Computed values

Li₅In₃O₄ in Cm by MACE-MPA-0 (machine-learned potential) → volume 14.8 Å³ per atom
Ge₁₃Si in R3m, biaxial ε_∥ = -1.5%, (101̄0) plane by Tersoff (force field) → volume 21.9 Å³ per atom
ordered Ta₀.₂₅Nb₀.₇₅W in Cmmm by revTPSS → volume 16.6 Å³ per atom
cubic diamond (C), biaxial ε_∥ = +0.5%, (111) plane by DFT (PBEsol) → volume 5.7 Å³ per atom [experiment: unstrained C (Fd-3m): volume 5.67 Å³/atom (323 K, diffraction)]
ordered KCl₀.₅Br₀.₅ in P4/mmm, under 3 GPa pressure by SCAN → volume 29.1 Å³ per atom
Si₃CGe₂ in P3m1, biaxial ε_∥ = +0.75%, (0001) plane by DFT (PBEsol) → volume 17.7 Å³ per atom
Ta₂AgNaO₆ in R3, under 2 GPa pressure by DFT (PBEsol) → volume 11.8 Å³ per atom
Zn₃STe₂ in C222 by AM05 → volume 25.0 Å³ per atom
ordered PtSi₀.₅Ge₀.₅ in Pmc2₁ by SevenNet-0 (machine-learned potential) → volume 16.4 Å³ per atom
ordered MoS₁.₂₅Te₀.₇₅ in Pm by PET-MAD-S 1.6+D3(BJ) (machine-learned potential) → volume 20.7 Å³ per atom
ordered Zn₀.₅Cd₀.₅O in Cm, biaxial ε_∥ = +1%, (010) plane by DFT (PBE) → volume 14.5 Å³ per atom
SrBa₂SO₆ in Fm3̄m by r2SCAN meta-GGA → volume 13.7 Å³ per atom
TiMnCu₂S₄ in I4̄2m by DFT (PBE) (remark: not the ground state) → volume 19.8 Å³ per atom
SnZrBa₂O₆ in Fm3̄m, biaxial ε_∥ = +2%, (001) plane by PET-OMat-S (machine-learned potential) → volume 15.3 Å³ per atom
LiAgB2C2 in P-3m1 by DFT (PBE) → volume 8.9 Å³ per atom
BiZrBaNaO₆ in P4₂/mmc by r2SCAN meta-GGA → volume 14.5 Å³ per atom
TaSiC2 in P3m1 by DFT (PBEsol) → volume 12.2 Å³ per atom
Ti₂BiKO₆ in I4̄2m by DFT (PBE) → volume 12.1 Å³ per atom
ZrHfGe₂O₈ in I4̄m2 by DFT (PBE) → volume 12.1 Å³ per atom
TiMoAl4 in Amm2 by r2SCAN meta-GGA → volume 15.3 Å³ per atom
AlGa₃In₂P₆ in Cm by GFN1-xTB (tight binding) → volume 23.2 Å³ per atom
Sn₄CuAg₁₁ in Pmm2 by DFT (PBE) → volume 19.0 Å³ per atom
RuSnPb₂O₆ in P4/mmm by DFT-LDA → volume 12.3 Å³ per atom
alpha-cristobalite SiO2 in P41212, -1% uniaxial strain along [001] by non-SCC DFTB (tight binding) → volume 13.4 Å³ per atom [experiment: unstrained SiO2 (P41212): volume 14.27 Å³/atom (diffraction)]